[r²SCAN+rVV10] trigonal InB₂N₂Sb in P3m1, trigonal, at p = 3 GPa: density of states within about 0.2 eV of the Fermi energy = 0.122 states/eV per atom
[DFT-PBE] Li2PdIn in F-43m: volume per atom = 16.4 Å³ per atom
[DFT-PBEsol] WMo2S4TeSe, sheet, +1.5% biaxial strain in its plane: average nearest-neighbour interatomic distance = 2.444 angstrom, geometric thickness (center to center of the outermost atoms) = 3.660 angstrom, distance from molybdenum to the closest atom in its first coordination shell = 2.387 angstrom, distance from Mo to its farthest first-shell neighbor = 2.715 angstrom
[DFT (LDA)] hexagonal tungsten disulfide in P6₃/mmc, hexagonal, biaxial ε_∥ = -2.4%, (0001) plane: volume per atom = 16.4 Å³ per atom; vs lab value: unstrained WS2 (P63/mmc): volume = 17.68 Å³/atom (diffraction)
[rigid-ion Morse (force field)] tetragonal zirconium dioxide, uniaxial ε_[001] = +2.4%, ε_⊥ = 0 (remark: doubtful: this method may have relaxed the cell to another structure than the given one): strain-induced change in total energy = 12.78 meV per atom, σ_uniaxial (tensile > 0) = 15.20 GPa
[DFT (r2SCAN)] Sr2HfNbO6 in P4/mmm, at 5 GPa: density of states within about 0.2 eV of the Fermi energy = 0.226 states/eV per atom
[DFT (r2SCAN)] SbVC₂, nanosheet, biaxially strained in plane by +1.2% (remark: doubtful): ionisation energy = 5.93 eV
[DFT-PBE] trigonal ordered In₀.₅Al₀.₅P₀.₅As₀.₅ in P3m1, trigonal, biaxial ε_∥ = -1.6%, (0001) plane: cell parameter a = 4.043 angstrom, c = 6.861 angstrom, ρ = 4.236 g/cm^3, average nearest-neighbour interatomic distance = 2.483 angstrom, distance from phosphorus to the closest atom in its first coordination shell = 2.441 angstrom, distance from P to its farthest first-shell neighbor = 2.578 angstrom
[LAK] ordered Hf₀.₈Zr₀.₂S₂, nanosheet: calculated smallest direct gap = 1.703 eV
[DFT-PBE] cubic Ni₃O₄ in Fd-3m, cubic: density of states within about 0.4 eV of the Fermi energy = 0.622 states/eV per atom
[GLLB-SC] alpha-cesium lead bromide: harmonic average of the effective mass of holes over crystal directions = 0.194 mₑ; vs lab value: CsPbBr3 (Pnma): hole mass = 0.26 m_e (angle-resolved photoelectron spectroscopy)
[DFT (r2SCAN)] rhombohedral nickel carbonate in R-3c, rhombohedral, [11-20] axis strained uniaxially by +1%: cell parameter a = 4.599 angstrom, c = 14.56 angstrom, ρ = 4.405 g/cm^3, average nearest-neighbour interatomic distance = 1.445 angstrom, distance from oxygen to the closest atom in its first coordination shell = 1.290 angstrom, distance from O to its farthest first-shell neighbor = 1.291 angstrom; vs lab value: unstrained NiCO3 (R-3c): density = 4.39 g/cm³ (anhydrous); unstrained NiCO3 (calcite type, R-3c): a = 4.598, c = 14.723 Å (299 K, X-ray diffraction)
[MACE-MPA-0 (machine-learned potential)] LiCuBi2S6 in R3: minimum optical phonon frequency ω_min at the Γ point (imaginary modes negative) = 56.41 cm^-1
[HSE06@PBE] tetragonal TeMoO₆ in P4/mbm, tetragonal, at p = 20 GPa: calculated smallest direct gap = 2.364 eV
[DFT-PBEsol] rhombohedral Ge₂Si₂C in R3m, rhombohedral, biaxial ε_∥ = -1%, (0001) plane: cell parameter a = 3.561 angstrom, c = 45.49 angstrom, ρ = 4.257 g/cm^3, average nearest-neighbour interatomic distance = 2.110 angstrom, distance from silicon to the closest atom in its first coordination shell = 1.900 angstrom, distance from Si to its farthest first-shell neighbor = 2.340 angstrom
[PET-OMat-S (machine-learned potential)] tetragonal LiScFe₂O₄ in P4/mmm, tetragonal: volume per atom = 11.3 Å³ per atom
[DFT-PBEsol] orthorhombic Fe₂PtNi₅ in Pmmm, orthorhombic, biaxial ε_∥ = -2.4%, (100) plane: cell parameter a = 3.662 angstrom, b lattice parameter = 3.482 angstrom, c = 6.921 angstrom, ρ = 11.29 g/cm^3, average nearest-neighbour interatomic distance = 2.429 angstrom, distance from iron to the closest atom in its first coordination shell = 2.390 angstrom
[PET-MAD-S 1.6+D3(BJ) (machine-learned potential)] ZrSnS₄, nanosheet, uniaxial strain ε_yy = +3%, y in-plane and ⊥ shortest lattice vector (remark: without LO-TO splitting): highest Γ-point phonon frequency = 347 cm^-1
[DFT (r2SCAN)] cubic cesium thallium trichloride in Fm-3m, cubic: volume per atom = 34.9 Å³ per atom
[WC] monoclinic Al₄PN₃ in Cm, monoclinic (remark: doubtful: the gap is so narrow that the bands may be inverted): harmonic average of the effective mass of holes over crystal directions = 0.387 mₑ
[LDA (VWN)] tetragonal titanium dioxide in P4₂/nmc, tetragonal, lattice parameters set to HfO₂ values: calculated bandgap energy = 1.73 eV; vs lab value: unstrained TiO2 (anatase, I41/amd): band gap = 3.3 eV (approximate value)
[SevenNet-l3i5 (machine-learned potential)] tetragonal Sr₂SnNbO₆ in P4/mmm, tetragonal: G_VRH = 65.96 GPa, E_Hill = 171.1 GPa, second-order elastic constant C11 = 228.7 GPa, second-order elastic constant C12 = 118.8 GPa, second-order elastic constant C13 = 68.98 GPa, second-order elastic constant C33 = 295.9 GPa
[DFT (r2SCAN)] orthorhombic cesium tetrabromozincate in Pnma, orthorhombic, [010] axis strained uniaxially by +1%: calculated smallest direct gap = 4.567 eV
[PET-OMat-S (machine-learned potential)] rhombohedral PtCu₂Al in R-3m, rhombohedral: minimum optical phonon frequency ω_min at the Γ point (imaginary modes negative) = 75.49 cm^-1
[SevenNet-l3i5 (machine-learned potential)] monoclinic ordered Hf₀.₅Ti₀.₅MoSi₄ in Pm, monoclinic, biaxial ε_∥ = -1.6%, (100) plane: strain-induced change in total energy = 3.410 meV per atom, mean biaxial stress (tension positive) = -2.284 GPa
[DFT-PBE] cubic V₆AlSb in Pm-3, cubic, biaxial ε_∥ = -3%, (111) plane: volume per atom = 14.2 Å³ per atom
[MACE-MPA-0 (machine-learned potential)] triclinic ordered In₀.₂₅Ga₀.₅Al₀.₂₅Sb in P1, triclinic, P1-ordered, unlike-pair fraction 67%: longitudinal wave velocity of the polycrystalline aggregate = 3.914 km s⁻¹, speed of sound (shear waves, polycrystal) = 2.126 km s⁻¹, Debye temperature (elastic) = 224.0 K
[MACE-MPA-0 (machine-learned potential)] SnVSe4 in Pc: G_VRH = 10.80 GPa, E_Hill = 28.97 GPa, Poisson's ratio (Hill) = 0.341, longitudinal wave velocity of the polycrystalline aggregate = 2.805 km s⁻¹, speed of sound (shear waves, polycrystal) = 1.377 km s⁻¹, Debye temperature (elastic) = 160.5 K
[GFN1-xTB (tight binding)] monoclinic SnGeSi₁₀ in Cm, monoclinic, +1.5% shear, axes [001] and [010]: strain-induced change in total energy = 0.665 meV per atom, shear stress σ_s = 0.626 GPa
[DFT-PBEsol] cubic PdFe in Pm-3m, cubic (remark: not the ground state): density of states within about 0.2 eV of the Fermi energy = 1.424 states/eV per atom, Fermi-surface average of v_F = 2.852 10⁵ m/s, DOS spin polarization near E_F = -84.23 %, maximum atom-resolved spin moment = 2.975 μB; vs lab value: PdFe (CuAuI type, P4/mmm): ordered moment = 2.85 μB (for Fe)
[PET-MAD-S 1.6 (machine-learned potential)] trigonal TaSiCSn in P3m1, trigonal (remark: without LO-TO splitting): highest Γ-point phonon frequency = 920 cm^-1
[vdW-DF-C09] trigonal Zr₄Pb₄C₅Ge₃ in P3m1, trigonal (remark: doubtful: it includes the strain energy of another functional's geometry): enthalpy of formation = 0.63 eV per atom